Ge2BiSb3Te8 (#160), +1% biaxial strain parallel to (0001) / GGA-PBE / lattice parameter a: 4.375 Å / c: 79.49 Å / crystallographic density Dx: 6.580 g/cm^3 / mean NN distance: 3.035 Å / d_min(Bi–first shell): 3.093 Å / distance from bismuth to the furthest atom in its first coordination sphere: 3.363 Å
ScFeRh (#74), -1.5% biaxial strain parallel to (001) / GGA-PBE / lattice parameter a: 4.750 Å / unit cell dimension b: 5.305 Å / c: 7.260 Å / crystallographic density Dx: 7.396 g/cm^3 / mean NN distance: 2.591 Å / d_min(Fe–first shell): 2.375 Å
tetragonal PbTiO3 (#99), +2% biaxial strain parallel to (001) / GGA-PBEsol / lattice parameter a: 3.946 Å / c: 4.033 Å / crystallographic density Dx: 8.014 g/cm^3 / mean NN distance: 2.018 Å / d_min(O–first shell): 1.788 Å / distance from oxygen to the furthest atom in its first coordination sphere: 1.991 Å; vs experimental value: unstrained PbTiO3 (P4mm): density = 7.9 g/cm³ (single crystal); unstrained PbTiO3 (tetragonal perovskite, P4mm): a = 3.89, c = 4.13 Å (300 K, diffraction)
alpha-cristobalite GeO2, -1.2% biaxial strain parallel to (001) / GGA-PBEsol / lattice parameter a: 4.921 Å / c: 7.226 Å / crystallographic density Dx: 3.972 g/cm^3 / mean NN distance: 1.754 Å / d_min(O–first shell): 1.754 Å / distance from oxygen to the furthest atom in its first coordination sphere: 1.756 Å; vs experimental value: unstrained GeO2 (amorphous): density = 3.65 g/cm³ (293 K); unstrained GeO2 (α-cristobalite type, P41212): a = 4.99, c = 7.06 Å
AuSbAsBr (#156), pressurized to 2 GPa / GGA-PBE / lattice parameter a: 3.843 Å / c: 22.52 Å / crystallographic density Dx: 8.192 g/cm^3 / mean NN distance: 2.796 Å / average distance from the Br site to its first coordination shell: 2.976 Å
TaNbO5 (Pm), -2.25% uniaxial strain along [100] / GGA-PBE / lattice parameter a: 3.779 Å / unit cell dimension b: 3.887 Å / c: 6.914 Å / crystallographic density Dx: 6.004 g/cm^3 / mean NN distance: 1.932 Å / d_min(O–first shell): 1.880 Å
Zn2NBr (Pnma), +2.4% biaxial strain in the (100) plane / GGA-PBE / lattice parameter a: 6.164 Å / unit cell dimension b: 6.319 Å / c: 7.960 Å / crystallographic density Dx: 4.812 g/cm^3 / mean NN distance: 2.099 Å / d_min(N–first shell): 1.908 Å
CoZnTi2O6 (#1) / PBE+U / lattice parameter a: 5.105 Å / unit cell dimension b: 5.120 Å / c: 5.531 Å
cubic SrF2 (Fm-3m) / GGA-PBEsol / lattice parameter a: 5.767 Å / crystallographic density Dx: 4.349 g/cm^3 / mean NN distance: 2.497 Å / d_min(F–first shell): 2.497 Å / distance from fluorine to the furthest atom in its first coordination sphere: 2.497 Å; vs experimental value: a = 5.8 Å, density = 4.24 g/cm³ (293 K)
Cd3STe2 (#8), +1.2% biaxial strain parallel to (001) / r²SCAN / lattice parameter a: 19.66 Å / unit cell dimension b: 4.537 Å / c: 8.897 Å / crystallographic density Dx: 5.377 g/cm^3 / mean NN distance: 2.678 Å / d_min(S–first shell): 2.562 Å
IrCoSi4 (#166), pressurized to 2 GPa / GGA-PBEsol / lattice parameter a: 3.838 Å / c: 19.34 Å / crystallographic density Dx: 7.339 g/cm^3 / mean NN distance: 2.305 Å
CuSbCl4 (#12) / PBE+D3(BJ) / lattice parameter a: 11.88 Å / unit cell dimension b: 3.758 Å / c: 6.626 Å / crystallographic density Dx: 3.697 g/cm^3 / mean NN distance: 2.586 Å / cell angle beta (conventional cell): 96.51 degrees